Simulation summary

crystal & symmetry & theory & remark & V/N [Å3/atom] & experiment \\
\hline
FeGeH$_6$O$_6$ & No. 1 & revTPSS & - & 7.7 & - \\
demicheleite-(I) (BiIS) & No. 62 & vdW-DF2 & - & 36.1 & volume 29.62 Å³/atom (diffraction) \\
Au$_3$Tm & No. 59 & revPBE & - & 20.1 & volume 18.83 Å³/atom (diffraction) \\
FePS$_3$ & No. 12 & LAK & - & 20.8 & volume 19.73 Å³/atom (diffraction) \\
Be & No. 194 & r2SCAN-L & - & 7.8 & volume 8.11 Å³/atom (diffraction) \\
ClI & No. 14 & r2SCAN+D3 & - & 34.4 & volume 35.72 Å³/atom (diffraction) \\
pyrite-type RhSe2 & Pa-3 & optB86b-vdW & - & 18.5 & volume 17.84 Å³/atom (diffraction) \\
vacancy-ordered double perovskite Br$_6$Cs$_2$Sn & - & HSE06 & - & 39.0 & - \\
ThOS & P4/nmm & r2SCAN0 & - & 17.7 & volume 17.62 Å³/atom (100 K, diffraction) \\
spodumene (AlLiO$_6$Si$_2$) & - & PBE & - & 10.1 & volume 9.71 Å³/atom (293 K, diffraction) \\
orthorhombic Se$_2$Si & - & r2SCAN-L & - & 30.2 & volume 28.25 Å³/atom (diffraction) \\
delta-MoN & No. 186 & PBE0 & - & 9.8 & volume 10.01 Å³/atom (diffraction) \\
AlB2-type B$_2$Mg & - & MACE-MPA-0 (a learned potential that was trained on PBE), at its own relaxed structure and not DFT's & - & 9.5 & volume 9.68 Å³/atom (diffraction) \\
α-O$_4$SiZn$_2$ & - & vdW-DF3-opt2 & - & 12.6 & volume 12.42 Å³/atom (diffraction) \\
Heusler AlCo$_2$Ti & - & HSE06+D3 & - & 12.0 & - \\
KInSe2 & C2/c & r2SCANh & - & 32.0 & volume 31.17 Å³/atom (diffraction) \\
skutterudite LaP$_{12}$Ru$_4$ & - & PBE+D3 & - & 15.2 & - \\
Ga$_5$O$_{12}$Y$_3$ & No. 230 & rVV10 & - & 12.1 & volume 11.55 Å³/atom (diffraction) \\
As$_2$Pt & No. 205 & r2SCAN, at 300 K with vibrations & - & 18.2 & volume 17.70 Å³/atom (diffraction) \\
rock-salt BrRb & - & AM05 & - & 42.4 & volume 40.65 Å³/atom (diffraction) \\
jamesonite FePb$_4$S$_{14}$Sb$_6$ & - & PBE0 & - & 25.1 & volume 24.27 Å³/atom (296 K, diffraction) \\
Na$_2$O$_4$W & No. 227 & vdW-DF2 & - & 14.2 & volume 13.59 Å³/atom (298 K, diffraction) \\
rhombohedral I$_3$Sb & No. 148 & revPBE & it relaxed far from the starting structure & 65.7 & volume 42.20 Å³/atom (diffraction) \\
ISbTe & No. 12 & r2SCAN-L & - & 38.9 & volume 34.63 Å³/atom (diffraction) \\
epsilon-I$_4$Te & - & HSE06 & - & 50.6 & - \\
C15 HfMo$_2$ & - & BLYP & - & 18.7 & volume 18.13 Å³/atom (diffraction) \\
AsI$_3$ & No. 148 & BLYP & it relaxed far from the starting structure & 189.7 & volume 40.19 Å³/atom (diffraction) \\
LiClO4 & Pnma & BLYP & - & 13.2 & volume 11.91 Å³/atom (173 K, diffraction) \\
orthorhombic LaO$_3$Rh & - & LAK & - & 13.1 & volume 12.43 Å³/atom (294 K, diffraction) \\
B2 YAu & Pm-3m & r2SCAN+D4 & - & 22.8 & volume 22.54 Å³/atom (diffraction) \\
spinel CdCr$_2$O$_4$ & - & optB86b-vdW & - & 11.4 & volume 11.34 Å³/atom (diffraction) \\
infinite-layer LaNiO$_2$ & - & HSE06+D3 & - & 12.7 & - \\